Calculated properties

Compound, Symmetry, Theory, Remark, Calculated bandgap [eV], observed
Na3CuC4, R32, r²SCAN, -, 3.2, -
cesium hexafluorohafnate, P-3m1, PBEsol, -, 7.4, -
lithium technetium oxide (Li5Tc3O13), P2_1, DD-r2SCANH with spin-orbit coupling, -, 3.5, -
rosiaite-type nickel antimonate, -, r²SCAN, -, 2.1, "NiSb2O6 (tetragonal trirutile, P42/mnm): band gap 3.2 eV (powder, nanostructure, UV-vis absorption)"
CuFeSeI, P3m1, HSE06, -, 2.2, -
FeO(SeO4), P4/n, r2SCAN+U, -, 0.0, -
potassium beryllium fluoride (K3BeF5), Fm-3m, HSE06, -, 7.7, -
CaCu3Ti4O12, Im-3, r2SCAN+U, -, 1.3, band gap 1.27 eV (indirect)
thallium platinum sulfide (Tl2Pt3S4), P2/m, HSE06, -, 0.8, -
strontium manganese antimonide (SrMn2Sb2), P-3m1, r²SCAN, -, 0.4, -
rock-salt magnesium selenide, -, HSE06, -, 2.7, "MgSe (zincblende, F-43m): band gap 4.0 eV"
europium rhodium hydride (EuRh5H2), Cmmm, r²SCAN, -, 0.0, -
chalcopyrite TlAgTe2, -, HSE06, -, 0.1, TlAgTe2 (phase not stated): band gap 0.6 eV
cesium potassium terbium chloride (Cs2KTbCl6), Fm-3m, r2SCAN0, 4f levels left out, 7.6, -
niobium sulfide (NbS4), C2/m, DD-r2SCANH with spin-orbit coupling, -, 2.1, -
tetragonal InTe, I4/mcm, HSE06, -, 0.4, "band gap 0.4 eV (tetragonal TlSe-type, 77 K, scanning tunnelling spectroscopy)"